Computed values

Crystal & Symmetry & Method & Result & measured \\
\hline
ferroelectric RbH2PO4 & Fdd2 & DFT (r2SCAN) & volume 13 Å³ per atom & volume 13.04 Å³/atom (diffraction) \\
Er$_{3}$FeGe$_{3}$ & Cmcm & DFT (r2SCAN) & bulk modulus 91 GPa & - \\
InMoO$_{4}$ & P2$_{1}$/c & r²SCAN+U & electrons per atom (filled shells, In 5s) 0.5; band centre from the valence band top (filled shells, In 5s) -6.04 eV; electrons per atom (filled shells, In 5p) 0.7; band centre from the valence band top (filled shells, In 5p) -4.61 eV; electrons per atom (filled shells, Mo 4d) 3.4; band centre from the valence band top (filled shells, Mo 4d) -4.56 eV & - \\
Sn2Cu2Pr & P4/nmm & DFT (r2SCAN) & interband ε2 (0.5 eV) 57; interband ε2 (0.75 eV) 32; interband ε2 (1 eV) 20; interband ε2 (1.25 eV) 19; interband ε2 (1.5 eV) 18; interband ε2 (2 eV) 21 & - \\